We ran hybrid DFT (HSE06) on trigonal ScAlTeO₆ (P312) and found that its calculated least direct gap is 5.30 eV and its calculated band gap with spin-orbit coupling is 5.18 eV.
When Cs4CdGa12Sb6P4 (R-3) is calculated with hybrid DFT (HSE06), the calculated least direct gap is 0.23 eV.
When tetragonal Cu₂ZnO₄ (I4₁/a) is calculated with r2SCAN+U, the calculated least direct gap is 0.94 eV.
When orthorhombic CsDySb₂Te₅ (Pnma) is calculated with hybrid DFT (HSE06) (remark: 4f levels left out), the calculated least direct gap is 1.11 eV.
When orthorhombic NaSi₃As₃ (Pbam) is calculated with hybrid DFT (HSE06), the calculated least direct gap is 2.04 eV.
When tetragonal LiMg₂BTe₄ (I-42m) is calculated with B3LYP, the calculated least direct gap is 3.46 eV, the calculated band gap with spin-orbit coupling is 3.02 eV, the density is 4.01 g/cm³ and the energy above competing phases is 129 meV/atom.
We ran hybrid DFT (HSE06) on triclinic Na₄WO₅ (P-1) and found that its calculated least direct gap is 5.14 eV.
When triclinic KNaSnSi₃As₆ (P-1) is calculated with hybrid DFT (HSE06), the calculated least direct gap is 1.39 eV.
We ran DFT (r2SCAN) on cubic TiO₂ (Fd-3m) and found that its calculated least direct gap is 3.79 eV. When TiO2 (anatase, I41/amd) is measured, the smallest direct gap is 3.5 eV.
We ran hybrid DFT (HSE06) on tetragonal NdDyBiO₄I (P4mm) (remark: 4f levels left out) and found that its calculated least direct gap is 3.32 eV.
We ran r2SCANh on orthorhombic Ag₃AsS₄ (Pmn2₁) and found that its calculated least direct gap is 1.56 eV, its calculated band gap with spin-orbit coupling is 1.55 eV, its density is 4.83 g/cm³ and its energy above competing phases is -7 meV/atom.
When NiGeO3 (R-3) is calculated with hybrid DFT (HSE06), the calculated least direct gap is 4.85 eV.
When Li3TeF (Pm-3m) is calculated with hybrid DFT (HSE06), the calculated least direct gap is 3.59 eV, the density is 3.79 g/cm³ and the energy above competing phases is 69 meV/atom.
When rock-salt PbTe (Fm-3m) is calculated with hybrid DFT (HSE06), the calculated least direct gap is 1.15 eV. Measurements on it find a smallest direct gap of 0.32 eV (rocksalt, 300 K, direct).
We ran HSEsol on cubic MgAgP (F-43m) and found that its calculated least direct gap is 0.73 eV, its density is 4.88 g/cm³ and its energy above competing phases is 34 meV/atom.
When SnO (P213) is calculated with r2SCAN+rVV10, the calculated least direct gap is 2.43 eV. Experimentally, SnO (P4/nmm) has a smallest direct gap of 2.5 eV.
When orthorhombic AuGaS₂ (Ibam) is calculated with r2SCANh, the calculated least direct gap is 1.73 eV, the calculated band gap with spin-orbit coupling is 1.60 eV, the density is 6.06 g/cm³ and the energy above competing phases is -11 meV/atom.
We ran hybrid DFT (HSE06) on tetragonal CuAl₃As₂Te₂ (P-4m2) and found that its calculated least direct gap is 1.58 eV and its calculated band gap with spin-orbit coupling is 1.42 eV.
We ran hybrid DFT (HSE06) on orthorhombic ZnPt₃O₆ (Cmmm) and found that its calculated least direct gap is 1.28 eV and its calculated band gap with spin-orbit coupling is 1.11 eV.
When CAsOF7 (P21/m) is calculated with hybrid DFT (HSE06), the calculated least direct gap is 7.45 eV.
When HfZrOsPdSb2 (Pmm2) is calculated with DFT (r2SCAN), the calculated least direct gap is 1.12 eV.
We ran hybrid DFT (HSE06) on tetragonal CuFeS₂ (I-42d) and found that its calculated least direct gap is 1.71 eV. Measurements on CuFeS2 (I-42d) find a smallest direct gap of 0.76 eV (film, spectroscopic ellipsometry).
When rhombohedral WMo₃Te₈ (R3m) is calculated with hybrid DFT (HSE06), the calculated least direct gap is 1.45 eV.
When orthorhombic Rb₂AgVSe₄ (Ibam) is calculated with hybrid DFT (HSE06), the calculated least direct gap is 1.74 eV and the calculated band gap with spin-orbit coupling is 1.57 eV.